Formula; Symmetry; System; Theory; Remark; ω_max(Γ) [cm^-1]; experiment
VN; P63mc; on the lattice of AlN; GGA-PBEsol; without LO-TO splitting; 650; -
rock-salt CaS; Fm-3m; at 0.5 GPa; r2SCAN+D4; without LO-TO splitting; 237; CaS (Fm-3m) at ambient pressure: highest zone-centre phonon 229 cm⁻¹ (single crystal, infrared reflection)
orthorhombic TiBaTe2H2; Pmm2, No. 25; +2.25% equibiaxial strain in (100), other strain components zero; SevenNet-0 (machine-learned potential); without LO-TO splitting; 1746; -
Heusler Co2MnGa; Fm-3m; -; PET-OMat-S (machine-learned potential); without LO-TO splitting; 260; Co2MnGa (Fm-3m): highest zone-centre phonon 260 cm⁻¹ (film, room-temperature infrared reflectance and transmittance)
trigonal Al2InN3; P3m1, No. 156; -4.5% equibiaxial strain in (0001), other strain components zero; GGA-PBEsol; without LO-TO splitting; 863; -
tetragonal PbHgNiFe; P4mm, No. 99; -; PET-OMat-S (machine-learned potential); without LO-TO splitting; 152; -
InAlSb2; P-4m2; -0.75% biaxial strain in the (001) plane; PET-MAD-S 1.6 (machine-learned potential); without LO-TO splitting; 311; -
rhombohedral Cd2Hg2BeTe5; R3m, No. 160; -; PET-OMAD-S (machine-learned potential); without LO-TO splitting; 461; -
2H-tungsten diselenide; P63/mmc, No. 194; -; GFN1-xTB (tight binding); without LO-TO splitting; 311; highest zone-centre phonon 310 cm⁻¹ (resonant Raman scattering)
Ba2MnVSb4; I-4m2; -; MACE-MPA-0 (machine-learned potential); "not the ground state; without LO-TO splitting"; 190; -
triclinic SbAsP2; P1, No. 1; [010]–[100] shear strain: +6.75%; PBE+D3(BJ); without LO-TO splitting; 338; -
orthorhombic WTi; Cmmm, No. 65; biaxial ε∥ = -3%, (001) plane; GGA-PBE; without LO-TO splitting; 243; -
rhombohedral Zn3HgMgTe5; R3m, No. 160; -; PET-MAD-S 1.6 (machine-learned potential); without LO-TO splitting; 286; -
rhombohedral MgCuSe2; R3m, No. 160; -; PET-OMat-S (machine-learned potential); without LO-TO splitting; 288; -
rhombohedral PbInCo4Fe2; R-3m, No. 166; -; SevenNet-0 (machine-learned potential); without LO-TO splitting; 207; -
Ti6PtPd; P4/mmm; -; PET-OMat-S (machine-learned potential); without LO-TO splitting; 245; -
TiTaRu2; Fm-3m; at 12 GPa; SevenNet-0 (machine-learned potential); without LO-TO splitting; 197; -
tetragonal AgNaBr2; P4/mmm, No. 123; -; GGA-PBEsol; without LO-TO splitting; 179; -
InAlN2; P3m1; -; r2SCAN+D3(BJ); without LO-TO splitting; 733; -
orthorhombic Nb2AsP; Imm2, No. 44; +0.5% strain applied along the [100] axis; GGA-PBE; without LO-TO splitting; 365; -
rhombohedral Cu2AgCo2; R-3m, No. 166; -; EAM (force field); without LO-TO splitting; 289; -
trigonal titanium dioxide; P3221, No. 154; +1.6% equibiaxial strain in (0001), other strain components zero; GFN1-xTB (tight binding); without LO-TO splitting; 805; unstrained TiO2 (rutile, P42/mnm): highest zone-centre phonon 826 cm⁻¹ (Raman-active B2g mode)
hexagonal Fe2ThH2; P6/mmm, No. 191; -; PET-OMat-S (machine-learned potential); without LO-TO splitting; 1076; -
orthorhombic Cd2MgSSe2; Imm2, No. 44; -; PET-OMat-S (machine-learned potential); without LO-TO splitting; 310; -